Sn3PO4F3 (space group #1), on the lattice of Ge3PO4F3 / DFT (r2SCAN) (remark: without LO-TO splitting) / top zone-centre optical mode 1064 1/cm; vs experiment: unstrained Sn3PO4F3 (R3): highest zone-centre phonon 1058 cm⁻¹ (powder, FTIR absorption in KBr)
PtTa (space group #123) / DFT (LDA) / lowest zone-centre optic mode frequency (negative when imaginary) 120.0 1/cm
ordered Mg0.5Zn0.5Al2O4 (space group #160) / r²SCAN+D3(BJ)-ATM / CBM effective mass 0.38 mₑ
CsFr3Br4F4 (space group #38) / PET-MAD-S 1.6 (machine-learned potential) / formation enthalpy -2.06 eV atom⁻¹
LaRbSe2 (space group #164) / mBJ / harmonic mean of the directional hole effective masses 0.956 mₑ
ordered Cd0.125Hg0.375Zn0.5Te (space group #156) / DFT (r2SCAN) (remark: doubtful) / mean κ_lat (T = 300 K) 1.236 W/(m K) / lattice thermal conductivity perpendicular to the c axis at room temperature 1.498 W/(m K) / phonon thermal conductivity along the c-axis at room temperature 0.714 W/(m K) / average lattice thermal conductivity of the isotopically pure crystal at room temperature 1.253 W/(m K)
RhZrAs (space group #216) / TASK / calculated band gap 1.63 eV
V2MoN3 (space group R32) / DFT (r2SCAN) / crystallographic density Dx 7.353 g/cc / mean NN distance 2.076 angstrom / length of lattice vector a 4.818 angstrom / c lattice constant 8.083 angstrom / average of the 6 shortest interatomic distances from the V site 2.092 angstrom
AlYCO (space group #166) / hybrid DFT (HSE06) / calculated band gap 1.27 eV
Al2In (space group #139) / DFT (PBEsol) / atomic volume 19.4 Å³ per atom
GaNi2Ag (space group #123) / mBEEF / atomic volume 12.7 Å³ per atom
AgCaSi3 (space group #107) / DFT (r2SCAN) / electronic DOS in a window of about ±0.2 eV centered on the Fermi energy 0.202 states/eV per atom / direction-averaged Drude plasma frequency 5.647 eV / ħω_p,ab 6.690 eV / directionally averaged resistivity–mean free path product 17.70 10⁻¹⁶ Ω m² / ρλ figure of merit for basal-plane transport 13.06 10⁻¹⁶ Ω m²
ZnCu2Zr (space group #225) / RPA@r²SCAN / formation enthalpy -0.24 eV atom⁻¹
Bi4YLa3 (space group #65) / DFT (r2SCAN) / length of lattice vector a 9.302 angstrom / cell parameter along the b axis 13.16 angstrom / c lattice constant 4.657 angstrom / crystallographic density Dx 7.818 g/cc / mean NN distance 3.263 angstrom / shortest La–neighbor distance in the first coordination shell 3.290 angstrom
ZnNbHfC (space group #164) / MS-PBEl / electronic DOS in a window of about ±0.2 eV centered on the Fermi energy 0.609 states/eV per atom
chalcopyrite SnZnAs2 (space group #122), -2.4% uniaxial strain along [001] / hybrid DFT (HSE06) / length of lattice vector a 5.932 angstrom / c lattice constant 11.51 angstrom / crystallographic density Dx 5.476 g/cc / mean NN distance 2.512 angstrom / shortest As–neighbor distance in the first coordination shell 2.479 angstrom / maximum distance from As to its first-shell neighbors 2.611 angstrom; vs experiment: unstrained SnZnAs2 (chalcopyrite, I-42d): a = 5.851, c = 11.704 Å (298 K), density 5.53 g/cm³ (pycnometric)
KLiSnS2 (space group C2/m) / optB88-vdW (remark: without LO-TO splitting) / top zone-centre optical mode 451 1/cm
Sr2LaNbO6 (space group R-3) / B3LYP+SOC / calculated Eg (direct) 5.369 eV
InZnAgMn (space group #99) / hybrid DFT (HSE06) (remark: doubtful: it relaxed to a cell whose proportions differ from the given one's by over 8%) / net magnetic moment μ 0.98 μB/atom
Ca2SrTe3 (space group #164) / PET-OMAD-S (machine-learned potential) (remark: without LO-TO splitting) / top zone-centre optical mode 217 1/cm
CaLaNi2Si4 (space group Amm2), +3% biaxial strain in the (100) plane / DFT (LDA) / electronic DOS in a window of about ±0.2 eV centered on the Fermi energy 0.450 states/eV per atom
ordered YAl0.25Ga0.75O3 (space group #2) / DFT (PBEsol) / formation enthalpy -2.96 eV atom⁻¹
HgNaSbTe4 (space group #82) / DFT (r2SCAN) (remark: doubtful) / CBM effective mass 1.94 mₑ
Cu2Sb-type AlMnGe (space group #129), -2% biaxial strain in the (110) plane / MACE-MPA-0 (machine-learned potential) / atomic volume 14.4 Å³ per atom; vs experiment: unstrained AlMnGe (P4/nmm): volume 15.15 Å³/atom (diffraction)
AlRuNb4N2 (space group #187) / DFT (LDA) / calculated band gap 0.00 eV
ordered Cd0.2Hg0.6Zn0.2S (space group #160), at 0.5 GPa / GW (G0W0@r²SCAN) / calculated Eg (direct) 0.741 eV
LuFrSe2 (space group #166), +1.6% biaxial strain in the (10-10) plane, other dimensions held / hybrid DFT (HSE06) / calculated band gap 2.57 eV
RuSrO3 (space group #74) / hybrid DFT (HSE06) / electronic DOS in a window of about ±0.2 eV centered on the Fermi energy 0.175 states/eV per atom / spin polarization around the Fermi energy -100 % / largest on-site spin moment 1.262 Bohr magnetons; vs experiment: RuSrO3 (Pnma): ordered moment 1.4 μB (for Ru, at a low temperature, by neutron diffraction, on a powder)
MnNi7 (space group Fm-3m) / MACE-MPA-0 (machine-learned potential) / K0 198 GPa
ordered Cd0.25Zn0.75S (space group #215) / PET-OMat-S (machine-learned potential) / atomic volume 21.6 Å³ per atom
Ti3InB (space group Pm-3m) / PET-MAD-S 1.6 (machine-learned potential) / polycrystalline longitudinal elastic wave velocity vl 6.965 km s⁻¹ / transverse sound velocity vt of the polycrystalline aggregate 4.188 km s⁻¹ / elastic Debye temperature θD 546.7 K
ordered Rb0.75Na0.25I (space group #65) / DFT (PBEsol) / harmonic mean of the directional hole effective masses 0.975 mₑ / Hill-averaged shear modulus GH 5.78 GPa / Young's modulus E in the Hill approximation 14.97 GPa / ν_VRH 0.294 / polycrystalline longitudinal elastic wave velocity vl 2.327 km s⁻¹